DFT results

Formula, Symmetry, System, Functional, Remark, Result, expt.
VW, Cmmm, -, r2SCAN meta-GGA, -, density of states N(E) averaged over approximately E_F ± 0.2 eV 0.905 states/eV per atom; average v_F 4.887 10⁵ m/s, -
CsV2P2, I4/mmm, -, SCAN, -, density of states N(E) averaged over approximately E_F ± 0.2 eV 0.777 states/eV per atom, -
Cr1 N3 Ta2, P-62m, -, DFT (PBEsol), -, density of states N(E) averaged over approximately E_F ± 0.2 eV 0.312 states/eV per atom; spin polarisation near the Fermi level 60.85 %; maximum local spin moment 1.616 μB, -
Ti5Nb, Pmmm, -2.4% biaxial strain in the (010) plane, LDA (VWN), -, density of states N(E) averaged over approximately E_F ± 0.2 eV 1.713 states/eV per atom, -
Si2 Ti1 W1, Pmm2, ε_biax = +2% in the (001) plane, WC, -, density of states N(E) averaged over approximately E_F ± 0.2 eV 0.411 states/eV per atom; average v_F 5.968 10⁵ m/s, -
orthorhombic NiGe, Pnma, "+1.6% equibiaxial strain in (010), other strain components zero", DFT (PBE), -, density of states N(E) averaged over approximately E_F ± 0.2 eV 0.320 states/eV per atom; half-trace of the in-plane stress tensor (compression negative) 4.306 GPa, -
ZrTiSi2, Pmn21, +2% biaxial strain in the (010) plane, DFT (PBEsol), -, density of states N(E) averaged over approximately E_F ± 0.2 eV 0.314 states/eV per atom, -
Hf1 N4 Zr3, R-3m, -, AM05, -, density of states N(E) averaged over approximately E_F ± 0.2 eV 0.288 states/eV per atom, -
C3 Nb1 Ta2, P-6, constrained to the Ta2NbN3 lattice, r2SCAN meta-GGA, -, density of states N(E) averaged over approximately E_F ± 0.2 eV 0.634 states/eV per atom, -
Cu1 Lu1 Sn1, P6_3mc, ε_biax = -0.8% in the (10-10) plane, DFT (PBEsol), -, density of states N(E) averaged over approximately E_F ± 0.2 eV 0.160 states/eV per atom; E(ε) − E(0) 1.585 meV atom⁻¹; half-trace of the in-plane stress tensor (compression negative) -1.395 GPa, -
Al1 Cr6 Ga1, Pm-3, constrained to the Mo6GaAl lattice, r2SCAN meta-GGA, doubtful, density of states N(E) averaged over approximately E_F ± 0.2 eV 0.832 states/eV per atom, -
O3 V2, R-3m, -, DFT-LDA, -, density of states N(E) averaged over approximately E_F ± 0.2 eV 0.390 states/eV per atom, -
Se, Pm-3m, initialized in Pm-3m symmetry, DFT-LDA, -, density of states N(E) averaged over approximately E_F ± 0.2 eV 0.468 states/eV per atom; average v_F 16.64 10⁵ m/s, -
Ti2PtS4Se2, P-3m1, -, DFT-LDA, -, density of states N(E) averaged over approximately E_F ± 0.2 eV 0.244 states/eV per atom, -
LiAg2H6, P321, -1.5% biaxial strain in the (10-10) plane, DFT (PBEsol), -, density of states N(E) averaged over approximately E_F ± 0.2 eV 0.112 states/eV per atom; E(ε) − E(0) 1.307 meV atom⁻¹; half-trace of the in-plane stress tensor (compression negative) -1.294 GPa, -
Co1 Fe1, Pm-3m, +1% uniaxial deformation along [111], RPBE, -, density of states N(E) averaged over approximately E_F ± 0.2 eV 0.641 states/eV per atom; spin polarisation near the Fermi level -55.55 %; maximum local spin moment 2.890 μB, "unstrained Co1 Fe1 (Pm-3m): ordered moment 2.8 μB (for Fe, ordered alloy, approximate, neutron diffraction and magnetization)"
CuSnO2, P4mm, "-3% uniaxial strain along [100], other dimensions held", PBE+D3(BJ), -, density of states N(E) averaged over approximately E_F ± 0.2 eV 0.391 states/eV per atom; average v_F 3.686 10⁵ m/s; tension-positive uniaxial stress -5.628 GPa, -
Au3 Bi1 In1, P2/m, -, PBE+D3, "doubtful: the k-mesh, or the interpolation on it, may be too coarse", density of states N(E) averaged over approximately E_F ± 0.2 eV 0.327 states/eV per atom, -
W2Rh3Co3, Amm2, -, AM05, -, density of states N(E) averaged over approximately E_F ± 0.2 eV 0.825 states/eV per atom; spin polarisation near the Fermi level 1.18 %; maximum local spin moment 0.306 μB, -
Ag1 Ca1, Cmcm, -, PBE+D3, -, density of states N(E) averaged over approximately E_F ± 0.2 eV 0.586 states/eV per atom; average v_F 5.580 10⁵ m/s, -
Pt1 Sn1 Te4, P-3m1, -, r2SCAN+rVV10, -, density of states N(E) averaged over approximately E_F ± 0.2 eV 0.392 states/eV per atom, -
Ge1 S2 Te2 W1, P3m1, constrained to the SnWS2Te2 lattice, DFT-LDA, -, density of states N(E) averaged over approximately E_F ± 0.2 eV 0.660 states/eV per atom, -
B2 N1 P1, P3m1, -, r2SCAN+D3(BJ)-ATM, -, density of states N(E) averaged over approximately E_F ± 0.2 eV 0.161 states/eV per atom, -
Co1 Fe2 Pd1, P4/mmm, ε_biax = -1.5% in the (001) plane, DFT (PBEsol), -, density of states N(E) averaged over approximately E_F ± 0.2 eV 0.814 states/eV per atom; average v_F 3.213 10⁵ m/s; spin polarisation near the Fermi level -59.61 %; maximum local spin moment 2.771 μB; E(ε) − E(0) 4.131 meV atom⁻¹; half-trace of the in-plane stress tensor (compression negative) -2.991 GPa, -
Ga1 In1 N1 Sb1, Cm, -, vdW-DF-cx, doubtful, density of states N(E) averaged over approximately E_F ± 0.2 eV 0.238 states/eV per atom, -
Co1 Ge2 Ni3 Si2, Pm, constrained to the PdNi3Ge2Si2 lattice, r2SCAN meta-GGA, -, density of states N(E) averaged over approximately E_F ± 0.2 eV 0.306 states/eV per atom, -
S4 W1 Zr1, P-6m2, ε_biax = -1.5% in the (0001) plane, PBE+D3(BJ), "doubtful: the k-mesh, or the interpolation on it, may be too coarse", density of states N(E) averaged over approximately E_F ± 0.2 eV 0.164 states/eV per atom, -
rock-salt ZrN, Fm-3m, +2.4% biaxial strain in the (001) plane, DFT-LDA, -, density of states N(E) averaged over approximately E_F ± 0.2 eV 0.340 states/eV per atom; average v_F 9.858 10⁵ m/s, -
rock-salt CrN, Fm-3m, -, DFT (PBEsol), not the ground state, density of states N(E) averaged over approximately E_F ± 0.2 eV 1.159 states/eV per atom; average v_F 2.516 10⁵ m/s; spin polarisation near the Fermi level 55.36 %; G_VRH 99.92 GPa; Hill-averaged Young's modulus 260.4 GPa; c11 455.8 GPa, "Young's modulus 400 GPa (B1-NaCl); CrN (Fm-3m): C11 540 GPa (film, X-ray diffraction strain analysis of a polycrystalline coating)"
Cu1 In4, I4/mmm, +1.5% uniaxial deformation along [100], DFT (PBE), -, density of states N(E) averaged over approximately E_F ± 0.2 eV 0.397 states/eV per atom; E(ε) − E(0) 0.587 meV atom⁻¹; tension-positive uniaxial stress 0.547 GPa, -
B2 TaRu, -, -, DFT (PBE), -, density of states N(E) averaged over approximately E_F ± 0.2 eV 1.558 states/eV per atom; average v_F 3.338 10⁵ m/s, -
Ge2 Ir1 Ni1 Pd2, P-4m2, -, DFT (PBE), -, density of states N(E) averaged over approximately E_F ± 0.2 eV 0.386 states/eV per atom, -